Simulation summary

At the r2SCAN+rVV10 level, half-Heusler ScNiBi shows an atomic volume of 20 A^3/atom.

According to r2SCAN, PrNi<sub>2</sub>GeP (P4/nmm, no. 129) has an atomic volume of 16 A^3/atom.

According to r2SCAN, Sr3Cu2O6 (I4/mmm) has an atomic volume of 13 A^3/atom.

At the r2SCAN+rVV10 level, Zr<sub>5</sub>O<sub>2</sub> (C2/c, no. 15) shows an atomic volume of 17 A^3/atom.

At the r2SCAN+rVV10 level, ScAlCO (R-3m, no. 166) shows an atomic volume of 12 A^3/atom. Experimentally, it has a volume of 11.55 Å³/atom (293 K, diffraction).

At the r2SCAN+rVV10 level, SrPrCuSe<sub>3</sub> (Pnma, no. 62) shows an atomic volume of 26 A^3/atom.

At the r2SCAN level, CaZnO<sub>2</sub> (P4/mmm, no. 123) shows an atomic volume of 12 A^3/atom.

At the r2SCAN+rVV10 level, Zr<sub>4</sub>As<sub>3</sub> (I-43d, no. 220) shows an atomic volume of 19 A^3/atom.

At the r2SCAN+rVV10 level, MgAl<sub>2</sub>GeN<sub>4</sub> (Pmn2<sub>1</sub>, no. 31) shows an atomic volume of 11 A^3/atom.

At the r2SCAN level, Ba<sub>3</sub>BP<sub>3</sub>O<sub>12</sub> (Ibca, no. 73) shows an atomic volume of 15 A^3/atom. Experimentally, Ba3BP3O12 (Ibca) has a volume of 14.70 Å³/atom (diffraction).

According to r2SCAN, Cr<sub>11</sub>Ru<sub>4</sub> (P4<sub>2</sub>/mnm, no. 136) has an atomic volume of 13 A^3/atom.

According to HSE06+D3, CuHg<sub>2</sub>InSe<sub>4</sub> (Cm, no. 8) has an atomic volume of 26 A^3/atom.

At the r2SCAN level, La2Ni9Al (Cmmm) shows an atomic volume of 14 A^3/atom.

At the r2SCAN level, Zr<sub>3</sub>Cu<sub>4</sub>Si<sub>4</sub> (Immm, no. 71) shows an atomic volume of 15 A^3/atom.

According to r2SCAN, Fe<sub>3</sub>Al<sub>8</sub> (C2/c, no. 15) has an atomic volume of 14 A^3/atom.

According to r2SCAN, SbAsSe3 (P21/c) has an atomic volume of 30 A^3/atom.